DFT results

CO₂ (space group P6₂22), 6 GPa by CHGNet 0.3.0+D3(BJ) (machine-learned potential) -> mean atomic volume 8 Å^3/atom [expt.: CO2 (Pa-3) at ambient pressure: volume = 14.82 Å³/atom (150 K, diffraction)]
LuGa2AlS6 (space group R3), +4.5% biaxial strain in the (0001) plane, other dimensions held by HSE06@PBE -> calculated E_g^dir 1.519 eV
InGa₂AlO₆ (space group Cm) by HSE06@PBE -> calculated bandgap 3.6 eV
NbO2 (space group C2/m) by r2SCAN -> mean atomic volume 14 Å^3/atom [expt.: NbO2 (I41/a): volume = 11.72 Å³/atom (diffraction)]
In₂GaAl₃P₆ (space group Cm) by PBEsol -> unit cell dimension a 20.56 Å, lattice constant b 3.959 Å, unit-cell parameter c 6.863 Å, mass per unit volume 3.570 g/cc, mean distance to the closest neighbouring atom 2.387 Å, interaxial angle β in the conventional cell 109.5 °
Mg₂HgIn₂Pb (space group Pm), biaxial ε_∥ = -1%, (010) plane by PBEsol -> unit cell dimension a 6.511 Å, lattice constant b 4.511 Å, unit-cell parameter c 9.707 Å, mass per unit volume 7.996 g/cc, mean distance to the closest neighbouring atom 3.059 Å, minimum first-shell distance around In 3.091 Å
YInN₂ (space group P4/mmm) by WC -> N(E_F) 0.020 states/eV per atom
Zr₆CoAl₂ (space group P6̄2m), under uniaxial strain of +4.5% in the [112̄0] direction by LDA (remark: doubtful: the k-mesh, or the interpolation on it, may be too coarse) -> DOS within ~0.2 eV of E_F 1.128 states/eV per atom
zinc-blende ZnS (space group F4̄3m) by GW (G₀W₀@PBE) -> calculated bandgap 3.1 eV [expt.: band gap = 3.54 eV (β, 300 K)]
ordered SnS₀.₅Se₀.₅ (space group R3̄m), biaxial ε_∥ = -2%, (101̄0) plane by PBE -> unit cell dimension a 4.250 Å, unit-cell parameter c 20.20 Å, mass per unit volume 5.603 g/cc, mean distance to the closest neighbouring atom 2.927 Å, minimum first-shell distance around Se 2.993 Å, distance from Se to its farthest first-shell neighbor 3.008 Å
Ag₅In₄Sn (space group Cm) by PBEsol+D3 -> DOS within ~0.2 eV of E_F 0.340 states/eV per atom
ordered Zr₀.₇₅Ti₀.₂₅O₂ (space group Pm3̄m) by rigid-ion Morse (force field) -> mean atomic volume 11 Å^3/atom
LuMn₄Al₈ (space group I4/mmm), 4 GPa by PBEsol -> DOS within ~0.4 eV of E_F 0.624 states/eV per atom
IrPtGe₂ (space group Pmn2₁), biaxial ε_∥ = -0.8%, (001) plane by r2SCAN -> distance from Ir to its farthest first-shell neighbor 3.130 Å, relative change in the (001) interplanar spacing 0.837 %
In₆Se₇ (space group P2₁/m), under uniaxial strain of -1% in the [100] direction by r2SCAN -> unit cell dimension a 9.430 Å, lattice constant b 4.103 Å, unit-cell parameter c 17.97 Å, mass per unit volume 6.035 g/cc, mean distance to the closest neighbouring atom 2.725 Å, minimum first-shell distance around Se 2.652 Å [expt.: In6Se7 (P21/m): a = 9.433, b = 4.068 Å (300 K, powder X-ray diffraction, on the paper's own axes)]
TaSbV₂O₁₀ (space group P4), biaxial ε_∥ = -0.8%, (001) plane by PBEsol -> unit cell dimension a 6.679 Å, unit-cell parameter c 3.920 Å, mass per unit volume 5.361 g/cc, mean distance to the closest neighbouring atom 1.763 Å, minimum first-shell distance around O 1.706 Å, distance from O to its farthest first-shell neighbor 2.079 Å
InBiS₂ (space group P3m1), in the unit cell of AgBiS₂ by LDA -> DOS within ~0.2 eV of E_F 0.697 states/eV per atom, mean Fermi speed 2.986 10⁵ m/s
Sr2TiRuO6 (space group P4/mmm) by revTPSS -> DOS within ~0.2 eV of E_F 0.320 states/eV per atom
C15 CaAl₂ (space group Fd3̄m) by PBEsol -> DOS within ~0.2 eV of E_F 0.455 states/eV per atom, Voigt–Reuss–Hill shear modulus 45.00 GPa, Young's modulus (Voigt–Reuss–Hill average) 107.7 GPa, elastic constant C11 118.0 GPa, elastic constant C12 29.85 GPa, elastic constant C44 45.62 GPa [expt.: Young's modulus = 85.5 GPa (nanoindentation), C11 = 97 GPa]
Pb₃C₂Ge (space group Cmc2₁), 4 GPa by PBEsol -> mean atomic volume 21 Å^3/atom
GeSb₂Se₄, 2D sheet by HSE03 -> calculated E_g^dir 0.544 eV
Ni₃AgCu₂In₂ (space group Pmm2) by PET-OMat-S (machine-learned potential) -> frequency of the lowest Γ-point optical mode (negative values denote imaginary frequencies) 88.03 cm-1
Ga₄Al₂N₃As₃ (space group P3m1) by PET-MAD-S 1.6 (machine-learned potential) -> enthalpy of formation -0.4 eV/atom
MgCd₂ZnO₄ (space group P3m1), biaxially strained by -1.5% in the (112̄0) plane, cell otherwise fixed by PBE -> calculated E_g^dir 0.397 eV
MoSSe, sheet, -0.8% uniaxial strain in its plane, at right angles to a shortest lattice vector by LDA -> mean distance to the closest neighbouring atom 2.418 Å, thickness excluding van der Waals radii 3.223 Å, minimum first-shell distance around Se 2.495 Å, distance from Se to its farthest first-shell neighbor 2.501 Å, in-plane lateral strain 0.183 %
CdZnSeTe (space group Pmm2), biaxial ε_∥ = +2%, (001) plane by PET-MAD-S 1.6 (machine-learned potential) (remark: without LO-TO splitting) -> highest optical phonon frequency at Γ 180 cm-1
CdHgZn₂Se₄ (space group P3m1), biaxial ε_∥ = +1%, (0001) plane by PBE0 -> calculated E_g^dir 1.547 eV
NaZnP (space group P4/nmm), under uniaxial strain of -1.5% in the [001] direction by PBEsol -> E_strain 1.122 meV/atom, uniaxial stress (tension positive) -1.139 GPa
cubic Ni₄N, biaxial ε_∥ = +1%, (110) plane by LDA -> DOS within ~0.2 eV of E_F 1.556 states/eV per atom, spin polarization ratio near the Fermi energy -33.71 %, highest spin magnetic moment among all atomic sites 0.566 μB, E_strain 1.729 meV/atom, ⟨σ_∥⟩ (tension positive) 3.001 GPa
RhCo4Ni (space group P3m1), +2.25% uniaxial strain along [1-100], other dimensions held by BLYP -> DOS within ~0.2 eV of E_F 1.231 states/eV per atom, spin polarization ratio near the Fermi energy -51.67 %, highest spin magnetic moment among all atomic sites 1.724 μB
Ge4SSe3 (space group Pm) by LDA -> calculated E_g^dir 0.911 eV
2H-WSe2 (space group P63/mmc), +2% biaxial strain in the (0001) plane by GFN1-xTB (tight binding) -> E_strain 9.137 meV/atom, ⟨σ_∥⟩ (tension positive) 3.754 GPa